rev-vdW-DF2 predicts that Mo1 S4 W1 in Pmma, no. 51 has a calculated min. direct gap of 1.522 eV. As measured, Mo0.5W0.5S2 (alloy, P63/mmc) has a smallest direct gap of 1.86 eV (300 K, A exciton transition energy, exciton binding not added).

PBEsol predicts that the (001) surface of Cs2Se in Pnma (10.7 Å film) has a calculated min. direct gap of 1.727 eV.

PBE predicts that O1 Rb1 Tl1(100) surface in P4/nmm, no. 129 (7.6 Å slab) has a calculated min. direct gap of 1.171 eV.

HSE06@PBE gives a (001) film of AlN (about 8 Å thick, with In for the outermost Al) a calculated min. direct gap of 2.615 eV.

LDA predicts that a sheet of PbZnSeTe in R3m (1 layer) has a calculated min. direct gap of 1.164 eV.

PBEsol gives Ge1 O4 Si1(100) surface in Pmn21, no. 31 (7.0 Å slab) a calculated min. direct gap of 1.129 eV.

HSE06 gives beta-silicon nitride(0001) surface (5.8 Å slab) a calculated min. direct gap of 3.678 eV. As measured, bulk Si3N4 (γ, spinel, Fd-3m) has a band gap of 5.05 eV (direct).

PBEsol predicts that Pb2 S1 Se1(100) surface in P4/nmm, no. 129 (6.4 Å slab) has a calculated min. direct gap of 0.999 eV. When bulk PbS0.5Se0.5 (alloy, Fm-3m) is measured, the band gap is 0.33 eV (300 K).

HSE06@PBE gives Mg1 O4 Zn3(010) surface in Amm2, no. 38 (11.9 Å slab) a calculated min. direct gap of 0.204 eV. In experiments on Mg1 O4 Zn3 (alloy, P63mc), the band gap is 3.83 eV (film, optical absorption).

HSE06 predicts that Mg4 S1 Se3(11-20) surface in R3m, no. 160 (10.3 Å slab) has a calculated min. direct gap of 3.879 eV.

HSE06@PBE predicts that Ge1 S4 Sn1 in P2/m, no. 10 has a calculated min. direct gap of 1.762 eV.

revTPSS gives an atomically thin sheet of S4 Sn1 Zr1 in P2/m, no. 10 (2-layer-thick film) a calculated min. direct gap of 1.008 eV.

HSE06 predicts that Ge3 S1 Se1 Te1(010) surface in Cm, no. 8 (6.0 Å slab) has a calculated min. direct gap of 1.483 eV.

LDA predicts that a (110) slab of GeSe2 (germanium diselenide) in I-42d, no. 122 (8.6 Å slab) has a calculated min. direct gap of 1.435 eV. As measured, bulk GeSe2 (P21/c) has a band gap of 2.5 eV (crystalline).

LDA predicts that a sheet of HfSSe in P3m1 (5 layers) has a calculated min. direct gap of 1.301 eV.

HSE06 predicts that In2AlP3 in P3m1 has a calculated min. direct gap of 1.917 eV.